Task: estimate the r2SCAN result for InLu2Pd2 (P4/mbm).
Answer: calculated E_gap 0.00 eV

Task: estimate the PBE result for Zr3CN2 (Immm).
Answer: calculated E_gap 0.00 eV

Q: What does LDA give for the (111) surface plane of c-Si (9.4 Å film, hydrogen-capped)?
A: The calculated E_gap is 1.07 eV.
Experiment gives bulk Si (diamond cubic, Fd-3m) a band gap of 1.12 eV (300 K, absorptance spectroscopy with Tauc analysis).

Task: estimate the LDA result for rock-salt BaTe (Fm-3m).
Answer: calculated E_gap 1.32 eV

Q: What does PBEsol0 give for ordered ZnS0.5Se0.5 (P-4m2)?
A: The calculated E_gap is 3.39 eV.

Task: estimate the HSE03 result for CSi4Sn (P1).
Answer: calculated E_gap 0.43 eV

Q: What does PBE+D3(BJ) give for a two-dimensional crystal of ordered YCI0.5Br0.5 (Cm) (1 layer)?
A: The calculated E_gap is 0.00 eV.

Task: estimate the HSE06@PBE result for a sheet of Si2Ge2H.
Answer: calculated E_gap 1.04 eV